compound; space group; expt.; theory; remark; highest-frequency Γ mode without LO–TO splitting [1/cm]
orthorhombic BaO2; Pnma, No. 62; BaO2 (I4/mmm): highest zone-centre phonon 843 cm⁻¹ (powder, Raman); r²SCAN; without LO-TO splitting; 931
triclinic BaAl2GeS6; P1, No. 1; -; r²SCAN; without LO-TO splitting; 479
double perovskite Sr2TmSbO6; -; -; r²SCAN; without LO-TO splitting; 759
rhombohedral Lu2O3; R-3c, No. 167; Lu2O3 (Ia-3): highest zone-centre phonon 612 cm⁻¹ (Raman); r²SCAN; without LO-TO splitting; 615
cubic AgIn5O8; F-43m, No. 216; -; r²SCAN; without LO-TO splitting; 592
CoAuO2; P63/mmc; -; r2SCAN+U; without LO-TO splitting; 686
tetragonal Ti2Ni2GaBi; I-42d, No. 122; -; r²SCAN; without LO-TO splitting; 286
monoclinic CoFeP4O12; C2/c, No. 15; -; r2SCAN+U; without LO-TO splitting; 1326